r²SCAN+rVV10 run on triclinic C12H12ClFN2O3 (P-1) finished: volume = 9.8 A^3/atom
DFT-r2SCAN run on orthorhombic Sr3Zn3Al8 (Immm) finished: volume = 21.3 A^3/atom
DFT-r2SCAN run on Ag2In (I4/mmm) finished: volume = 19.1 A^3/atom
DFT-r2SCAN run on tetragonal V4NiRh4 (I4/mmm) finished: volume = 13.2 A^3/atom
DFT-r2SCAN run on monoclinic Li2CeBiS4 (P2/m) finished: volume = 22.1 A^3/atom
r²SCAN+U run on MgFe4(PO4)4 (P-1) finished: volume = 14.3 A^3/atom
DFT-r2SCAN run on tetragonal Mg4CuGa (I422) finished: volume = 18.9 A^3/atom
DFT-r2SCAN run on monoclinic Tb(CH3ON)2(HCO2)3 (C2) finished: volume = 9.9 A^3/atom; vs experimental value: volume = 10.11 Å³/atom (293 K, diffraction)
DFT-r2SCAN run on Co4Ni8Pt (C2/m) finished: volume = 11.0 A^3/atom
r²SCAN+U run on ZnCr(BO3)2 (R-3) finished: volume = 8.8 A^3/atom
DFT-r2SCAN run on monoclinic LiSbS (P21/m) finished: volume = 23.4 A^3/atom
DFT-r2SCAN run on tetragonal Ra2ScO3Cl (P4/nmm) finished: volume = 20.0 A^3/atom
DFT-r2SCAN run on KCuCrSe2S (P21/m) finished: volume = 22.0 A^3/atom
DFT-r2SCAN run on ZrNb3Ga2C2 (P3m1) finished: volume = 15.0 A^3/atom
DFT-r2SCAN run on orthorhombic Ca3Co8B6 (Fmmm) finished: volume = 11.0 A^3/atom
DFT-r2SCAN run on rhombohedral MgPt3Ga3 (R-3) finished: volume = 16.3 A^3/atom
r²SCAN+rVV10 run on monoclinic K5GaI6 (C2/m) finished: volume = 41.6 A^3/atom
DFT-r2SCAN run on orthorhombic La2ZnIn (Pmm2) finished: volume = 28.2 A^3/atom
DFT-r2SCAN run on HfSnAs2 (P-6m2) finished: volume = 23.1 A^3/atom
DFT-r2SCAN run on monoclinic RbNiRhS3 (P21/m) finished: volume = 21.1 A^3/atom
DFT-r2SCAN run on CaLaCuS3 (Pnma) finished: volume = 21.3 A^3/atom
DFT-r2SCAN run on rhombohedral Zr8C4ON3 (R-3m) finished: volume = 12.6 A^3/atom
DFT-r2SCAN run on MnNiAl12 (Amm2) finished: volume = 15.0 A^3/atom
r²SCAN+rVV10 run on Ba3AlP3 (P21/c) finished: volume = 30.3 A^3/atom; vs experimental value: Ba3AlP3 (Cmce): volume = 30.23 Å³/atom (200 K, diffraction)